1. calcium magnesium silicide (CaMgSi) in Pnma, magnesium vacancy (V_Mg): HSE06 (0/1-) level relative to the valence band maximum 0.00 eV, (0/1-) level's depth below the conduction band minimum 0.29 eV, (1-/2-) level relative to the valence band maximum 0.03 eV, (1-/2-) level's depth below the conduction band minimum 0.27 eV
2. (011)-oriented CsUZrTe₅ surface in Pmma, top layer Te, then U: r2SCAN+rVV10 scalar surface stress ½ Tr f (positive if tensile) -0.1 N/m
3. (100)-oriented C15 TaV₂ surface, top layer a half layer of V, then Ta: r²SCAN displacement of surface vanadium atoms away from the middle of the slab -0.12 Å
4. (111)-oriented C15 HfMo₂ surface, top layer a half layer of Hf, then Mo and, on the other side, top layer a half layer of Hf, then 3 Mo: r²SCAN average surface energy 3.04 J/m², azimuthally averaged mean surface stress (tensile > 0) 2.0 N/m
5. Mg3Se2S in Cc, interstitial S: DD-RSH-CAM (0/2-) level relative to the valence band maximum 3.61 eV, (0/2-) level's depth below the conduction band minimum 1.19 eV
6. cubic Sc₃In, Zn at infinite dilution: r²SCAN (remark: it replaces In) solution energy at the solubility limit 0.51 eV, relaxation volume ΔV_rel -7.2 Å³ per solute atom
7. tellurobismuthite (bismuth telluride): r2SCAN+rVV10 calculated smallest direct band-gap energy E_g,dir 0.70 eV, calculated E_g (with SOC) 0.07 eV; vs measured: smallest direct gap 0.18 eV, band gap 0.15 eV (rhombohedral tetradymite, spectroscopy)
8. hexagonal lanthanum oxide in P-3m1, germanium dopant on a lanthanum site (Ge_La): HSE06 defect magnetic moment μ in the q = +1 state 0 μB, defect magnetic moment μ in the q = -1 state 0 μB, defect magnetic moment μ in the q = -3 state 0 μB